With DFT-HSE06, we obtain for CaGeAsBr3 (P3m1) a calculated direct gap E_g^dir of 1.79 eV.

With DFT-r2SCAN, we obtain for cubic TcTaSr2O6 (Fm-3m) a minimum plasma energy over polarizations of 3.10 eV, a solar absorptance of a flat surface of 69 %, a plasmonic FOM (−Re ε/Im ε) at 633 nm of 0.00 and a reflectance (633 nm) of 10 %.

With r2SCAN+rVV10, averaged at 300 K, we obtain for MnGeP2 chalcopyrite an average effective mass of holes of 1.23 m_e.

Calculations on tetragonal Hg2RbPBr2 (P-4m2) with r2SCAN+rVV10 yield a splitting between the top two valence bands at the VBM of 0.73 eV, a minimum energy separation to the next conduction band for states near the CBM of 1.40 eV, a minimum splitting between the top two valence bands near the VBM of 0.33 eV, a splitting between the spin-up and spin-down conduction band minima of 0.00 eV and a splitting between the spin-up and spin-down valence band maxima of 0.00 eV.

Calculations on hexagonal ThBaTe2 (P6_3/mmc) with DFT-r2SCAN yield a formation energy from the elements of -1.55 eV atom⁻¹.

Calculations on trigonal La2GeI2 (P-3m1) with HSE06+D3 yield a net spin moment of 0.00 μB/atom.

Calculations on cubic RhLiO2 (Fd-3m) (temperature: 300) with Boltzmann equation in PET-MAD, on a structure that the potential relaxed and DFT didn't yield a MLIP-BTE average phonon linewidth normalized by frequency at 300 K of 10.4 %.

Calculations on CaMg4O5 (R-3m) with DFT-HSE06 yield a formation energy from the elements of -2.77 eV atom⁻¹.

With DFT-r2SCAN, we obtain for cubic MgCa (Pm-3m) a width of the photon-energy interval showing hyperbolic behaviour of 0.00 eV, a C* of 0.00, a color coordinate L* of 81, a redness (a*) of 0.00, a colour coordinate b* of 0.00 and a minimum plasma energy over polarizations of 5.96 eV.

Calculations on hexagonal ScNaI3 (P6_322) with r2SCAN+rVV10 yield an energy width ΔE of the transparent range above the lowest plasmon resonance of 2.62 eV, a width of the photon-energy interval showing hyperbolic behaviour of 0.87 eV, a C* of 7, a color coordinate L* of 38, a redness (a*) of -1 and a colour coordinate b* of -7.

Calculations on hexagonal Zn3Pd2Ca (P6/mmm) with DFT-r2SCAN yield a solar absorptance of a flat surface of 29 %, a plasmonic FOM (−Re ε/Im ε) at 532 nm of 1.52, a reflectance (532 nm) of 68 %, a visible light transmittance of a film 10 nm thick of 44 % and an absolute reflectance anisotropy between polarizations at 532 nm of 27 points.

Calculations on hexagonal ordered Ge0.5Si0.5As (P6_3/mmc) with r2SCAN+rVV10 yield a largest principal effective mass of holes of 0.715 m_e, a splitting between the top two valence bands at the VBM of 0.96 eV, a max(⟨m_e*⟩, ⟨m_h*⟩) of 0.27 m_e and an electron–hole directional contrast of 6.2.

With DFT-r2SCAN, we obtain for cubic FeNbSb (F-43m) (temperature: 300) a lattice thermal conductivity anisotropy ratio κ_max/κ_min at 300 K (BTE, r2SCAN) of 1.00, an off-diagonal share of the lattice thermal conductivity at 300 K from r2SCAN Boltzmann transport of 0.0 % and a 4-phonon to total scattering rate ratio for heat-carrying modes (phonon BTE, r2SCAN, 300 K) of 3 %.

With DFT-r2SCAN, we obtain for SrBi (Fm-3m) a formation energy from the elements of -0.73 eV atom⁻¹.

With DFT-r2SCAN, we obtain for L12 RhMn3 (Pm-3m) a current spin polarization of -49 %, a min. plasma freq. over all directions of 3.83 eV, an ω_p (maximum over directions) of 3.83 eV, a ρλ product of 16.8 10⁻¹⁶ Ω m², a best-axis ρλ product of 16.8 10⁻¹⁶ Ω m² and a resistivity–mean free path product along the least favorable axis of 16.8 10⁻¹⁶ Ω m².

Calculations on hexagonal AgMg3K2Sb3 (P-6) with DFT-r2SCAN yield an average volume per atom of 28.1 Å³ per atom.

Calculations on orthorhombic ZnLi2Br4 (Pmn2_1) with r2SCAN+rVV10 yield a net spin moment of 0.00 μB/atom.

Calculations on trigonal In2SiF6 (P-3m1) with DD-r2SCANH with spin-orbit coupling yield a calculated bandgap of 5.96 eV.

Calculations on orthorhombic CsClO2 (Cmcm) with r2SCAN+rVV10 (remark: without LO-TO splitting) yield a top zone-centre optical mode of 830 cm-1.

With DFT-r2SCAN, we obtain for hexagonal SnPtMg (P6_3mc) a volumetric mass density of 9.35 g/cm³, a formation energy ΔE_cp relative to the most competing phases of 142 meV per atom, a crystal binding energy relative to isolated atoms of 4.14 eV atom⁻¹ and a density of states at the Fermi level of 0.34 per eV per atom.

Calculations on Li2FeNiH6 (Fm-3m) with DFT-r2SCAN (remark: the magnetic order is undecided) yield a net spin moment of 0.20 μB/atom.

With DFT-PBEsol, we obtain for hexagonal TaHgS2 (P6_3/mmc) an average volume per atom of 20.6 Å³ per atom.

Calculations on monoclinic WOSCl (C2) with DFT-r2SCAN yield a volumetric mass density of 5.46 g/cm³, a formation energy ΔE_cp relative to the most competing phases of 21 meV per atom and a crystal binding energy relative to isolated atoms of 5.20 eV atom⁻¹.

With DFT-HSE06, we obtain for ferroelectric TaLiO3 a calculated bandgap of 5.46 eV. As measured, it has a band gap of 4.8 eV (powder, UV-vis diffuse reflectance).

With DFT-HSE06, we obtain for rhombohedral Ta3Rb4SbO12 (R3m) an average volume per atom of 13.1 Å³ per atom.

Calculations on orthorhombic RhMoSi (Pnma) with DFT-r2SCAN yield a net spin moment of 0.00 μB/atom.

Calculations on tetragonal TiBa2Ge2O8 (P4bm) with at 0 K, r2SCAN yield a largest linear electro-optic coefficient at constant strain of 6.05 pm/V, a clamped (n³r)_max of 35.7 pm/V and a maximum clamped n³r/ε (ε along the applied field) of 2.05 pm/V.

Calculations on orthorhombic Nb4Na2O11 (Cmm2) with at 0 K, r2SCAN yield a largest linear electro-optic coefficient at constant strain of 42.35 pm/V, a maximum n³r (clamped) of 467.8 pm/V and a best-direction ratio of clamped n³r to the dielectric constant along the field of 15.14 pm/V.

Calculations on cubic Sn8BePd7Hf8 (F-43m) (element: Sn) with r2SCAN, harmonic yield a one-dimensional root-mean-square displacement of tin at 298 K from r2SCAN of 0.072 Å.

Calculations on Nb6SnBi (Pm-3) with DFT-PBEsol yield a volumetric mass density of 9.96 g/cm³ and a density of states at the Fermi level of 1.27 per eV per atom.

Calculations on ZnBr3Cl (Pmma) with r2SCAN+rVV10 yield a formation energy from the elements of -0.70 eV atom⁻¹.

With r2SCAN+rVV10, we obtain for Li2Ba3CuAs3 (P-6m2) an electron band mass of 0.80 m_e.